Simulation summary

According to r2SCAN meta-GGA, NaBaBO3 (C2/m) has an electronic permittivity of 2.96, an ionic permittivity of 6.91, a refractive index of 1.72, a birefringence of 0.049, a reflectance below the gap of 0.070 and an electronic polarisability of 7.63 Å³ per formula unit.
At the HSE06 hybrid DFT level, LaInS3 (Pnma) shows an electronic permittivity of 7.56, a refractive index of 2.75, a birefringence of 0.053, a reflectance below the gap of 0.218 and an electronic polarisability of 18.2 Å³ per formula unit.
At the r2SCAN meta-GGA level, fergusonite lutetium tantalate (C2/c) shows an electronic permittivity of 4.41, an ionic permittivity of 14.8, a refractive index of 2.10, a birefringence of 0.120, a reflectance below the gap of 0.126 and an electronic polarisability of 9.01 Å³ per formula unit. Measurements on LuTaO4 (M'-type fergusonite, P2/a, P2/c) find an electronic permittivity of 4.18 (ceramic, 300 K, infrared reflectivity fit).
At the r2SCAN meta-GGA level, Ga3BN4 (Cm) (remark: has imaginary modes) shows an electronic permittivity of 5.39, a refractive index of 2.32, a birefringence of 0.047, a reflectance below the gap of 0.158, an electronic polarisability of 11.3 Å³ per formula unit and a highest polar longitudinal frequency of 954 cm-1.
At the r2SCAN meta-GGA level, SnO (P212121) shows an electronic permittivity of 7.21, an ionic permittivity of 5.54, a refractive index of 2.69, a birefringence of 0.446, a reflectance below the gap of 0.209 and an electronic polarisability of 6.33 Å³ per formula unit. As measured, SnO (P4/nmm) has a refractive index of 2.78 (at 589 nm).
According to r2SCAN+U and HSE06, KV(SO4)2 (R-3) has an electronic permittivity of 2.70, an ionic permittivity of 4.47, a refractive index of 1.64, a birefringence of 0.059, a reflectance below the gap of 0.059 and an electronic polarisability of 13.6 Å³ per formula unit.
According to r2SCAN meta-GGA, YCuZnAs2 (P3m1) has an electronic permittivity of 16.9, an ionic permittivity of 10.0, a refractive index of 4.12, a birefringence of 0.129, a reflectance below the gap of 0.371 and an electronic polarisability of 19.6 Å³ per formula unit.
According to r2SCAN meta-GGA, LaInTeO6 (P-31c) has an electronic permittivity of 3.68, an ionic permittivity of 10.4, a refractive index of 1.92, a birefringence of 0.075, a reflectance below the gap of 0.099 and an electronic polarisability of 14.6 Å³ per formula unit.
According to r2SCAN+U and HSE06, double perovskite La2CoRuO6 has an electronic permittivity of 5.46, an ionic permittivity of 15.8, a refractive index of 2.34, a birefringence of 0.046, a reflectance below the gap of 0.161 and an electronic polarisability of 17.9 Å³ per formula unit.
At the HSE06 hybrid DFT level, Ti3SnO7 (P2_1/m) shows an electronic permittivity of 5.65, a refractive index of 2.38, a birefringence of 0.082, a reflectance below the gap of 0.166 and an electronic polarisability of 19.1 Å³ per formula unit.
At the r2SCAN meta-GGA level, Ca6Si2O (Fm-3m) (remark: has imaginary modes) shows an electronic permittivity of 15.4, a refractive index of 3.93, a birefringence of 0.000, a reflectance below the gap of 0.353, an electronic polarisability of 42.9 Å³ per formula unit and a highest polar longitudinal frequency of 386 cm-1.
At the r2SCAN+U and HSE06 level, Sr6MnIn(BO3)6 (P-1) shows an electronic permittivity of 3.12, an ionic permittivity of 6.88, a refractive index of 1.77, a birefringence of 0.067, a reflectance below the gap of 0.077 and an electronic polarisability of 38.1 Å³ per formula unit.
At the r2SCAN and r2SCAN+rVV10 level, Rb3NbS4 (Pnma) shows an electronic permittivity of 3.57, an ionic permittivity of 3.72, a refractive index of 1.89, a birefringence of 0.031, a reflectance below the gap of 0.095 and an electronic polarisability of 27.7 Å³ per formula unit.
According to HSE06 hybrid DFT, langasite-type Pb3Mn3(TeO6)(PO4)2 has an electronic permittivity of 3.49, a refractive index of 1.87, a birefringence of 0.006, a reflectance below the gap of 0.092 and an electronic polarisability of 36.5 Å³ per formula unit.
At the HSE06 hybrid DFT level, Li2TiF6 (lithium hexafluorotitanate) (P4_2/mnm) shows an electronic permittivity of 2.28, a refractive index of 1.51, a birefringence of 0.021, a reflectance below the gap of 0.041 and an electronic polarisability of 6.77 Å³ per formula unit.
According to HSE06 hybrid DFT, NiCoFeO4 (Imma) has an electronic permittivity of 5.76, a refractive index of 2.40, a birefringence of 0.185, a reflectance below the gap of 0.170 and an electronic polarisability of 10.1 Å³ per formula unit.